Calculated properties

At the PBE+D3 level, Au3AgIn (P3m1) (+2% biaxial strain in the (0001) plane) shows a density of states within about 0.2 eV of the Fermi energy of 0.324 states/eV per atom, a ΔE vs. the undeformed cell of 6.072 meV per atom and an avg. in-plane stress (+ = tension) of 2.534 GPa.

At the revPBE level, GaBNSb (P-6m2) shows a density of states within about 0.2 eV of the Fermi energy of 0.063 states/eV per atom.

According to r²SCAN, Hg2NaAlAs2 (Ibam) has an average volume per atom of 25 Å³/atom.

At the PBEsol0 level, ordered PbSe0.5Te0.5 (R-3m) shows a calculated Eg of 1.2 eV. As measured, PbSe0.5Te0.5 (alloy, Fm-3m) has a band gap of 0.3 eV (300 K, optical gap).